Computed values

With LAK, we obtain for a neutral C vacancy in HfWCN (P3m1) (36-atom cell) a density of states within about 0.4 eV of the Fermi energy of 0.376 states/eV per atom.

Calculations on Pt (Fm-3m) with DFT-LDA (remark: doubtful) yield a density of states within about 0.4 eV of the Fermi energy of 1.463 states/eV per atom.

With DFT-LDA, we obtain for substitutional Mn (site 1 of 2) in R8 germanium (2.5% Mn-doped, under +2.4% (0001) epitaxial strain) a density of states within about 0.4 eV of the Fermi energy of 0.236 states/eV per atom, a spin polarization near E_F of 5.04 %, a net spin magnetisation per cell of 3.482 μ_B and a highest spin magnetic moment among all atomic sites of 3.902 μ_B.

Calculations on monoclinic Ge₃C (C2/m, No. 12) with DFT (PBEsol) yield a density of states within about 0.4 eV of the Fermi energy of 0.084 states/eV per atom.

Calculations on MgHfB4 (Pmmm) with DFT (PBEsol) yield a density of states within about 0.4 eV of the Fermi energy of 0.217 states/eV per atom.

Calculations on a neutral vacant Pd site in CsCl-type AlPd (cell size N_atoms = 32) with DFT (PBE) yield a density of states within about 0.4 eV of the Fermi energy of 0.319 states/eV per atom.

Calculations on substitutional Al in face-centered cubic copper (sublattice concentration 1/27) with DFT-LDA (remark: doubtful) yield a density of states within about 0.4 eV of the Fermi energy of 0.332 states/eV per atom.

Calculations on a neutral Hf-on-Ti antisite (site 1 of 2) in HfTi3Si8 (C222) (24-atom cell) with r2SCAN meta-GGA yield a density of states within about 0.4 eV of the Fermi energy of 0.302 states/eV per atom.

Calculations on a neutral O interstitial defect in monoclinic tungsten monoboride (WB) (C2/c, No. 15) (cell size N_atoms = 32) with r2SCAN meta-GGA yield a density of states within about 0.4 eV of the Fermi energy of 0.285 states/eV per atom.

Calculations on a neutral vacant Ru site in rhombohedral RuNiGe₄ (R-3m, No. 166) (cell size N_atoms = 24) with r2SCAN meta-GGA yield a density of states within about 0.4 eV of the Fermi energy of 0.431 states/eV per atom.

Calculations on a neutral vacant Cu site in fluorite-type Al₂Cu (cell size N_atoms = 24) with DFT (PBEsol) yield a density of states within about 0.4 eV of the Fermi energy of 0.304 states/eV per atom.

With r2SCAN+D3(BJ), we obtain for a Bi atom occupying a Te lattice site (2-fold site) in monoclinic Sb₂STe₂ (C2/m, No. 12) (dopant: Bi, 25%) a density of states within about 0.4 eV of the Fermi energy of 0.188 states/eV per atom.

Calculations on rhombohedral TiNbRu₄Al₂ (R-3m, No. 166) with DFT-LDA (remark: doubtful) yield a density of states within about 0.4 eV of the Fermi energy of 0.466 states/eV per atom.

With rSCAN, we obtain for orthorhombic TaWCN (Pmm2, No. 25) a density of states within about 0.4 eV of the Fermi energy of 0.088 states/eV per atom.

With DFT (PBE), we obtain for a neutral Si-on-Ge antisite in tetragonal Si₂CGe (P-4m2, No. 115) (-1% biaxial strain in the (001) plane of the ordered structure, 32-atom supercell) a density of states within about 0.4 eV of the Fermi energy of 0.187 states/eV per atom.

With DFT (PBEsol), we obtain for B1 holmium nitride (remark: not the ground state) a density of states within about 0.4 eV of the Fermi energy of 1.737 states/eV per atom, a spin polarization near E_F of -96.42 % and a highest spin magnetic moment among all atomic sites of 3.861 μ_B. Measurements on it find an ordered moment of 8.9 μB (rock salt, for Ho).

Calculations on a neutral Mo-on-Zr antisite in C15 ZrMo₂ (cell size N_atoms = 24) with vdW-DF-cx yield a density of states within about 0.4 eV of the Fermi energy of 0.726 states/eV per atom.

With r2SCAN meta-GGA, we obtain for a Nb atom occupying a W lattice site in orthorhombic WTiSiGe (Pmm2, No. 25) (sublattice concentration 1/8) a density of states within about 0.4 eV of the Fermi energy of 0.429 states/eV per atom.

With revPBE+D3(BJ), we obtain for a Ga atom occupying a Ge lattice site (next to 3 C and 1 Ge) in monoclinic Ge₂SiC (Cm, No. 8) (dopant: Ga, 6.25%) a density of states within about 0.4 eV of the Fermi energy of 0.166 states/eV per atom.

With r2SCAN meta-GGA, we obtain for a neutral O interstitial defect in hexagonal molybdenum mononitride (MoN) (P6₃/mmc, No. 194) (32-atom supercell at -0.8% (0001) epitaxial strain) a density of states within about 0.4 eV of the Fermi energy of 0.385 states/eV per atom.

Calculations on a Bi atom occupying a Sn lattice site (next to 4 Ge) in monoclinic Sn₂PbSiGe₄ (Pm, No. 6) (dopant: Bi, 12.5%) with BLYP yield a density of states within about 0.4 eV of the Fermi energy of 0.217 states/eV per atom.

Calculations on orthorhombic BaFe₂Se₃ (Pnma, No. 62) with DFT (PBEsol) (remark: not the ground state) yield a density of states within about 0.4 eV of the Fermi energy of 0.798 states/eV per atom, a spin polarization near E_F of -6.81 % and a highest spin magnetic moment among all atomic sites of 2.414 μ_B. When it is measured, the ordered moment is 2.8 μB (orthorhombic Pnma, powder, for Fe, neutron scattering).

Calculations on W substituting for Cr in C15 NbCr2 (Fd-3m) (1 in 16) with DFT (PBE) (remark: doubtful) yield a density of states within about 0.4 eV of the Fermi energy of 1.006 states/eV per atom.

Calculations on a neutral vacant Ti site in rhombohedral ZrTiN₂ (R-3m, No. 166) (cell size N_atoms = 32) with DFT-LDA yield a density of states within about 0.4 eV of the Fermi energy of 0.299 states/eV per atom.